Computed values

Q: What does DFT-PBEsol give for MgBeZn4S6 (Cm, No. 8) (+2% uniaxial strain along [100], other dimensions held)?
A: The electron band mass is 0.22 m_0.

Q: What does DFT-r2SCAN give for AlGaTe2 (P4/nmm, No. 129) (-0.5% biaxial strain in the (001) plane)?
A: The cell volume per atom is 24.9 Å³/atom.

Task: estimate the DFT-HSE06 result for tetragonal strontium zirconate (I4/mcm, No. 140).
Answer: cell volume per atom 13.9 Å³/atom
When SrZrO3 (Pnma) is measured, the volume is 13.79 Å³/atom (diffraction).

Task: estimate the DFT-HSE06 result for HfNb3In2 (P1, No. 1) (-3% biaxial strain in the (001) plane).
Answer: cell volume per atom 18.9 Å³/atom

Task: estimate the MGGAC result for wurtzite zinc selenide (P63mc, No. 186).
Answer: electron band mass 0.17 m_0
As measured, ZnSe (zincblende, F-43m) has an electron mass of 0.145 m_e (300 K).

Q: What does HSE06@PBE give for Ga4Al2P3As3 (Pm, No. 6) (+2.4% uniaxial strain along [100])?
A: The calculated bandgap is 1.75 eV.

Q: What does DFT-PBEsol give for Ti2Co3Mg2 (R3m, No. 160)?
A: The cell volume per atom is 14.3 Å³/atom.

Task: estimate the DFT-PBEsol result for PdPt3Ge8 (Pm-3m) (on the lattice of PdPt3Sn8) (remark: doubtful).
Answer: refractive index at a wavelength of 589 nm 1.750 and refractive index at a wavelength of 193 nm 1.007

Task: estimate the DFT-HSE06 result for dilead molybdate (I4mm, No. 107) (remark: doubtful).
Answer: electron band mass 3.03 m_0

Task: estimate the RPA@r2SCAN result for vanadium carbide (Cmcm, No. 63) (remark: doubtful: it includes the strain energy of another functional's geometry).
Answer: ΔH_f 0.04 eV/atom
Experiment gives VC (NaCl type, Fm-3m) a formation enthalpy of -100.9 kJ/mol.

Q: What does BEEF-vdW give for RhCu2Al4 (Cmmm, No. 65)?
A: The cell volume per atom is 14.7 Å³/atom.

Q: What does r2SCAN+D3(BJ) give for COTe (R3m, No. 160) (-1% uniaxial strain along [11-20]) (remark: doubtful)?
A: The electron band mass is 1.07 m_0.